CuNi3 [Pm-3m] by DFT-PBE (remark: doubtful: it includes the strain energy of another functional's geometry) => enthalpy of formation 0.06 eV atom⁻¹
Sr2ZnWO6 [P21/c] by CHGNet 0.3.0 (machine-learned potential) => cell volume per atom 13.1 A^3/atom; vs measured: volume = 12.52 Å³/atom (diffraction)
anatase-type ZrO2 [I41/amd], (001) surface, 13.5 Å film by DFT-PBE => CBM depth below vacuum 2.81 eV; vs measured: ZrO2 (phase not stated): electron affinity = 2.07 eV
MoHfN₂O₂ (110) surface [#12], d_slab = 11.2 Å by PBE0@PBE => ionisation energy 7.05 eV